Calculated properties

orthorhombic BaI2 (Pnma); PET-MAD (a learned potential that was trained on r²SCAN), at its own relaxed structure and not DFT's; formation energy: -2.1 eV per atom [measured: formation enthalpy -602 kJ/mol (298 K)]
BaSO4 (Pnma); PET-MAD (a learned potential that was trained on r²SCAN), at its own relaxed structure and not DFT's; formation energy: -2.5 eV per atom [measured: formation enthalpy -1473.2 kJ/mol (298 K)]
CaSiN$_{2}$ (Pbca, no. 61); r²SCANh; formation energy: -1.4 eV per atom
RhAs$_{3}$ (Im$\bar{3}$, no. 204); HSE06+D3; formation energy: -0.6 eV per atom
perovskite NiKF$_{3}$; LDA; formation energy: -2.4 eV per atom
Heusler SnTiCo$_{2}$ (Fm$\bar{3}$m, no. 225); r²SCAN; formation energy: -0.4 eV per atom [measured: formation enthalpy -154 kJ/mol (powder, 298 K, high-temperature direct synthesis calorimetry)]
antifluorite SnMg$_{2}$; r²SCAN; formation energy: -0.3 eV per atom [measured: formation enthalpy -76.57 kJ/mol (antifluorite, 300 K)]
antifluorite K$_{2}$S; rev-vdW-DF2; formation energy: -1.2 eV per atom [measured: formation enthalpy -91 kcal/mol (298 K)]
ulexite (NaCaB$_{5}$O$_{6}$(OH)$_{6}$·5H$_{2}$O); BEEF-vdW; formation energy: -1.6 eV per atom
Mo$_{2}$C (Pbcn, no. 60); optB88-vdW; formation energy: -0.2 eV per atom [measured: formation enthalpy -52.3 kJ/mol (orthorhombic, 298 K)]
InCdCsTe$_{3}$ (C2/c, no. 15); optB86b-vdW; formation energy: -0.6 eV per atom
C15 Fe$_{2}$Gd (Fd$\bar{3}$m, no. 227); PBE+D3; formation energy: -0.1 eV per atom [measured: formation enthalpy -34.79 kJ/mol (298 K, solution calorimetry in molten Al)]
PtPr (Pnma, no. 62); PBEsol; formation energy: -1.1 eV per atom [measured: PtPr (Cmcm): formation enthalpy -206.9 kJ/mol, or -1.072 eV/atom (298 K, high temperature calorimetry)]
PbBrF (P4/nmm); HSE06+D3; formation energy: -1.7 eV per atom
BaPdI$_{4}$O$_{12}$ (P1, no. 1); HSEsol; formation energy: -0.7 eV per atom
BaLa2ZnO5 (I4/mcm); B3LYP; formation energy: -3.0 eV per atom
AlCaLiF$_{6}$ (P$\bar{3}$1c, no. 163); B3LYP; formation energy: -3.9 eV per atom
CaWO4 (I41/a); rev-vdW-DF2; formation energy: -2.8 eV per atom [measured: formation enthalpy -1640.2 kJ/mol, or -2.8333 eV/atom (tetragonal, 298 K)]
VCu$_{2}$RbS$_{4}$ (Ama2, no. 40); PBE; formation energy: -0.8 eV per atom
B2 AgMg; PBE; formation energy: -0.3 eV per atom [measured: formation enthalpy -37.6 kJ/mol (B2)]
monoclinic ZnB12O14(OH)10 (P2_1/c, No. 14); optB86b-vdW; formation energy: -2.0 eV per atom
ZrRb$_{2}$F$_{6}$ (P$\bar{3}$m1, no. 164); optB88-vdW; formation energy: -3.6 eV per atom
TlAgSe2 (P-31m); r²SCAN-L; formation energy: 0.0 eV per atom
VAlTe$_{2}$O$_{8}$ (P2$_{1}$/c, no. 14); vdW-DF-cx; formation energy: -1.9 eV per atom
karrooite (Ti$_{2}$MgO$_{5}$); r²SCAN; formation energy: -3.3 eV per atom [measured: formation enthalpy -2509 kJ/mol (298 K, NIST-JANAF thermochemical tables)]
argyrodite-type Ag$_{7}$AsS$_{6}$; HSE06; formation energy: -0.2 eV per atom [measured: formation enthalpy -0.1495 eV/atom (powder, 298 K, EMF with solid electrolyte)]
zero-dimensional perovskite PbCs$_{4}$Br$_{6}$ (R$\bar{3}$c, no. 167); BEEF-vdW; formation energy: -1.7 eV per atom
rock-salt RbBr (Fm-3m); RPBE; formation energy: -1.8 eV per atom [measured: formation enthalpy -389.2 kJ/mol, or -2.017 eV/atom (298 K)]
gamma-Ge$_{3}$N$_{4}$ (Fd$\bar{3}$m, no. 227); LAK; formation energy: 0.0 eV per atom [measured: Ge3N4 (phase not stated): formation enthalpy -15.1 kcal/mol (298 K)]
InBr (Cmcm, no. 63); MACE-MPA-0 (a learned potential that was trained on PBE), at its own relaxed structure and not DFT's; formation energy: -0.7 eV per atom [measured: formation enthalpy -175.3 kJ/mol (298.15 K)]
MnBr$_{2}$ (P$\bar{3}$m1, no. 164); revPBE (remark: it relaxed far from the starting structure); formation energy: -0.9 eV per atom [measured: formation enthalpy -91 kcal/mol (298 K)]
CrB-type ScSi (Cmcm, no. 63); r²SCAN0; formation energy: -0.9 eV per atom